DFT results

As measured, NiFe (alloy, Fm-3m) has an ordered moment of 2.6 μB (for Fe, neutron diffuse scattering). We ran DFT-HSE06 on tetrataenite (NiFe) and found that its DOS near EF (about ±0.4 eV) is 0.520 states/eV per atom, its spin polarization around the Fermi energy is -63.23 % and its largest atomic spin magnetic moment is 3.257 Bohr magnetons.

When Zr2TaBi (P4/mmm, No. 123) is calculated with DFT-r2SCAN, the DOS near EF (about ±0.4 eV) is 0.642 states/eV per atom.